Simulation summary

| Crystal | Symmetry | Case | measured | Functional | Remark | Result |
|---|---|---|---|---|---|---|
| Zr4NbN5 | C2/m | O_N (next to 6 Zr), 20% O substitution | - | LAK | - | near-Fermi-level density of states (DOS, window half-width ≈ 0.4 eV) 0.317 states/eV per atom |
| CaF2-type NiSi2 | - | Co_Ni, substitution level 1/8 | - | vdW-DF2 | - | near-Fermi-level density of states (DOS, window half-width ≈ 0.4 eV) 0.232 states/eV per atom |
| WMoGe2Si2 | Amm2 | Hf_W, 25% Hf substitution | - | DFT-PBE | - | near-Fermi-level density of states (DOS, window half-width ≈ 0.4 eV) 0.257 states/eV per atom |
| MnS | Fm-3m | - | ordered moment = 4.54 μB (for Mn, at 4.2 K, by neutron diffraction) | DFT-PBEsol | not the ground state | near-Fermi-level density of states (DOS, window half-width ≈ 0.4 eV) 0.626 states/eV per atom; spin polarization near the Fermi level -20.73 %; largest on-site spin moment 3.830 μB |
| TaW2N3 | P-6m2 | V_N^× (next to 3 Ta and 3 W), 24-atom simulation cell | - | DFT-PBEsol | - | near-Fermi-level density of states (DOS, window half-width ≈ 0.4 eV) 0.394 states/eV per atom |
| HfTiVN3 | P3m1 | v_Ti^×, 24-atom simulation cell | - | optB88-vdW | - | near-Fermi-level density of states (DOS, window half-width ≈ 0.4 eV) 0.416 states/eV per atom |
| Ca2Cd6SiGe | P4mm | In_Cd (next to 6 Cd, 1 Ge and 1 Si), 16.7% In substitution | - | DFT-PBEsol | - | near-Fermi-level density of states (DOS, window half-width ≈ 0.4 eV) 0.380 states/eV per atom |
| WHfTi2O8 | P2 | - | - | DFT-PBEsol | - | near-Fermi-level density of states (DOS, window half-width ≈ 0.4 eV) 0.456 states/eV per atom; spin polarization near the Fermi level 49.24 %; largest on-site spin moment 0.667 μB; excess enthalpy over a mechanical mixture of C222 WTi3O8 and C222 WHf3O8 -8.043 meV/atom |
| 2H-Ag | - | B_i^×, (0001)-oriented, in-plane biaxial strain of -0.75%, supercell size 36 atoms | - | DFT-r2SCAN | - | near-Fermi-level density of states (DOS, window half-width ≈ 0.4 eV) 0.268 states/eV per atom |
| ordered PtGe0.25Si0.75 | Pm | As_Si (site 1 of 3), 16.7% As substitution | - | DFT-PBE | - | near-Fermi-level density of states (DOS, window half-width ≈ 0.4 eV) 0.316 states/eV per atom |
| Ba3C | P6_3/mcm | Zr_Ba, 5.56% Zr substitution | - | DFT-PBE | - | near-Fermi-level density of states (DOS, window half-width ≈ 0.4 eV) 0.954 states/eV per atom |
| CaMgGe2Si2 | R3m | Sn_Ge (site 2 of 2), substitution level 1/8 | - | DFT (LDA) | - | near-Fermi-level density of states (DOS, window half-width ≈ 0.4 eV) 0.237 states/eV per atom |
| NiAl5 | P2/m | - | - | DFT-PBEsol | - | near-Fermi-level density of states (DOS, window half-width ≈ 0.4 eV) 0.372 states/eV per atom |
| NbMo3C2N2 | P3m1 | - | - | DFT (LDA) | - | near-Fermi-level density of states (DOS, window half-width ≈ 0.4 eV) 0.291 states/eV per atom |
| KFeF3 | I4/mcm | - | - | DFT-r2SCAN | doubtful: the cells may be in different spin or electronic states, so their differences needn't come from the stated change | near-Fermi-level density of states (DOS, window half-width ≈ 0.4 eV) 0.647 states/eV per atom |
| Ti3Nb2N5 | C2/m | S_N (site 3 of 3), substitution level 1/15 | - | vdW-DF-cx | - | near-Fermi-level density of states (DOS, window half-width ≈ 0.4 eV) 0.434 states/eV per atom |
| ordered W0.375Mo0.625N | Pm | W_Mo^× (site 2 of 5), 32-atom simulation cell | - | r2SCAN+rVV10 | - | near-Fermi-level density of states (DOS, window half-width ≈ 0.4 eV) 0.367 states/eV per atom |
| InTi2N MAX phase | - | C_N, 25% C substitution | - | DFT (LDA) | - | near-Fermi-level density of states (DOS, window half-width ≈ 0.4 eV) 0.498 states/eV per atom |
| Ta3V3B4 | P2/m | v_V^× (6-fold site), 30-atom simulation cell | - | DFT-PBEsol | - | near-Fermi-level density of states (DOS, window half-width ≈ 0.4 eV) 0.466 states/eV per atom |
| WMo2 | P-3m1 | Cr substituting for W, 1 in 9 | - | DFT-PBEsol | - | near-Fermi-level density of states (DOS, window half-width ≈ 0.4 eV) 0.627 states/eV per atom |
| MoN | P6_3/mmc | W_Mo (site 1 of 2), substitution level 1/16 | - | DFT-r2SCAN | - | near-Fermi-level density of states (DOS, window half-width ≈ 0.4 eV) 0.407 states/eV per atom |
| FePtNi6 | P4/mmm | - | - | DFT-PBE | - | near-Fermi-level density of states (DOS, window half-width ≈ 0.4 eV) 1.217 states/eV per atom; spin polarization near the Fermi level -52.85 %; largest on-site spin moment 2.875 μB |
| Pt2Pd4Si3 | Amm2 | - | - | DFT-PBEsol | - | near-Fermi-level density of states (DOS, window half-width ≈ 0.4 eV) 0.196 states/eV per atom |
| TiPd3Si3Ge | Pm | - | - | DFT-PBEsol | - | near-Fermi-level density of states (DOS, window half-width ≈ 0.4 eV) 0.483 states/eV per atom |